First-principles data

According to DFT (r2SCAN), C14 HfMn2 has a site-resolved spin magnetic moment of Hf of 0.23 Bohr magnetons and a site-resolved spin magnetic moment of Mn of 3.19 Bohr magnetons.

At the r²SCAN+rVV10 level, monoclinic neodymium dititanate (P21, monoclinic) shows an average volume per atom of 12.3 Å3/atom. Measurements on it find a volume of 12.25 Å³/atom (diffraction).

According to DFT-PBE, rock-salt CoO (Fm-3m) has an average volume per atom of 9.2 Å3/atom. Experiment gives it a volume of 9.68 Å³/atom (diffraction).

At the PBE+D3 level, lithium copper vanadate (Imma, orthorhombic) shows an ε(0) of 14.6. In experiments on it, the static permittivity is 7.4 (single crystal, along a, 2 K, linear background of quasi-static polarisation loops).

At the revTPSS level, 211 MAX phase vanadium aluminum carbide (remark: without LO-TO splitting) shows a highest optical phonon frequency at Γ of 720 cm⁻¹.

At the DFT-PBE level, hexavanadium tridecaoxide (C2/m, monoclinic) shows a magnetization M of 0.21 Bohr magnetons per atom.

At the LC-ωPBE level, cubic cesium lead chloride (on the r2SCAN+rVV10 structure) shows a calculated smallest valence-to-conduction band separation at the same k-point of 6.99 eV.

According to DFT (r2SCAN), marcasite-type ruthenium diantimonide has a formation energy per atom of -0.29 eV atom⁻¹. In experiments on RuSb2 (Pnnm), the formation enthalpy is -50.4 kJ/mol (give or take 0.016, by direct synthesis calorimetry).